formula, space group, system, functional, remark, result, measured
Zr3TiP2S4, Pm, -, MACE-MPA-0 (machine-learned potential), doubtful: it includes the strain energy of another functional's geometry, energy of formation -1.4 eV/atom, -
rhombohedral C1 N1 Ru1 Ti1, "R-3m, no. 166", -, PET-OMAD-S (machine-learned potential), -, shear modulus (Hill average) 94.60 GPa; Young's modulus (Hill average) 253.0 GPa; elastic constant C11 467.7 GPa; elastic constant C12 167.0 GPa; elastic constant C13 200.9 GPa; elastic constant C33 299.2 GPa, -
triclinic Co3Pt6Ni2Pd intermetallic, "P-1, no. 2", -, PBEsol, -, volume 13 Å³/atom, -
trigonal magnesium mercury zinc sulfide Mg2HgZnS4, "P3m1, no. 156", -, r²SCAN, -, volume 23 Å³/atom, -
orthorhombic TiNbNi intermetallic, "Fmmm, no. 69", -, r²SCAN, -, energy of formation -0.3 eV/atom, -
trigonal tungsten ruthenium nitride WRu5N3, "P3m1, no. 156", -, r²SCAN, -, density of states within about 0.2 eV of the Fermi level 0.980 states/eV per atom, -
tetragonal LaNiRuSn2 intermetallic, "I-4m2, no. 119", -, HSE12s, -, volume 21 Å³/atom, -
CsAsF6, R-3m, -, WC, without LO-TO splitting, top optical phonon 656 cm-1, -
monoclinic Mg2ZrIn intermetallic, "C2/m, no. 12", -, r²SCAN+SOC, -, density of states within about 0.4 eV of the Fermi level 0.441 states/eV per atom, -
rhombohedral Ge1 Os4 Si3, "R3, no. 146", keeping the V4Si3Ge lattice, r²SCAN, without LO-TO splitting, top optical phonon 483 cm-1, -
rhombohedral magnesium silver iodide MgAgI3, "R-3, no. 148", -, r²SCAN, -, volume 35 Å³/atom, -
zincblende beryllium monosulfide, -, -1% biaxial strain parallel to (110), PBEsol, -, calculated smallest direct gap 5.449 eV, -
Ag2CaPbBr6, R3, -, r²SCAN, -, mean electron mass 0.93 m_e, -
tetragonal B5 N4 P1, "I-4, no. 82", uniaxial [001] strain of +0.8%, r²SCAN, -, lowest optical phonon at the zone centre (negative if imaginary) 512.4 cm⁻¹; mean lattice thermal conductivity at 300 K 170.6 W/(m K); lattice thermal conductivity across the c axis at 300 K 167.3 W/(m K); lattice thermal conductivity along the c axis at 300 K 177.2 W/(m K); mean lattice thermal conductivity at 300 K with a single isotope of each element 197.0 W/(m K), -
Mo3S3Se2Te, Cm, +0.75% biaxial strain in the (001) plane, rVV10, -, volume 21 Å³/atom, -
monoclinic platinum indium fluoride Pt2InF8, "C2/m, no. 12", -, r²SCAN+rVV10, -, density of states within about 0.4 eV of the Fermi level 0.230 states/eV per atom, -
tetragonal Sc3ZnAl2 intermetallic, "P4/mmm, no. 123", -3% biaxial strain parallel to (110), PBEsol, -, lowest optical phonon at the zone centre (negative if imaginary) 127.9 cm⁻¹, -
tetragonal Pd2AuCu intermetallic, "P4/mmm, no. 123", -, TPSS, doubtful: it includes the strain energy of another functional's geometry, energy of formation -0.1 eV/atom, -
SiSn, P-4m2, -, r²SCAN, -, volume 27 Å³/atom, -
NaRa2O6I, Fm-3m, -, DD-r²SCANH, -, calculated band gap 5.6 eV, -
Cd6TeS4Se, Cm, -, r²SCAN, -, volume 27 Å³/atom, -
rhombohedral cesium rubidium gold phosphide CsRb2Au3P2, "R-3m, no. 166", -, MS0, -, hole mass (harmonic mean over directions) 0.716 m_e, -
tetragonal gadolinium osmium silicide GdOs2Si2, "I4/mmm, no. 139", -, PBEsol, -, density of states within about 0.4 eV of the Fermi level 0.610 states/eV per atom; highest zone-centre vibration of the computed cell 422.6 cm⁻¹; largest spin moment on one atom 6.950 μB, -
tetragonal Ag1 Ba4 C2 Na1 O10, "I-42m, no. 121", at a pressure of 12 GPa, r²SCAN+rVV10, -, volume 13 Å³/atom, -
HgZnSeS, Cc, -1.2% uniaxial strain along [010], PBEsol, -, lowest optical phonon at the zone centre (negative if imaginary) 32.75 cm⁻¹, -
BaMgAgGe2, I-4m2, -, HSE06, -, density of states within about 0.2 eV of the Fermi level 0.226 states/eV per atom, -
rhombohedral Al5 N1 P4, "R3m, no. 160", -, AM05, -, hole mass (harmonic mean over directions) 0.387 m_e, -
trigonal S5 Se5 Sn2 Zr3, "P3m1, no. 156", -, SOGGA, doubtful: it includes the strain energy of another functional's geometry, energy of formation -1.0 eV/atom, -
triclinic C2 N2 S2 Sn1, "P-1, no. 2", -, HSE06, -, calculated band gap 3.2 eV, "optical gap 3.37 eV (powder, diffuse reflectance)"
Ta2MoLi, P4/mmm, -, PET-MAD-S 1.6 (machine-learned potential), -, energy of formation 0.2 eV/atom, -
Ti4MoCo3, P4/mmm, -, MS0, -, energy of formation -0.3 eV/atom, -
cubic barium palladium telluride BaPdTe, "F-43m, no. 216", -, rVV10, -, volume 31 Å³/atom, -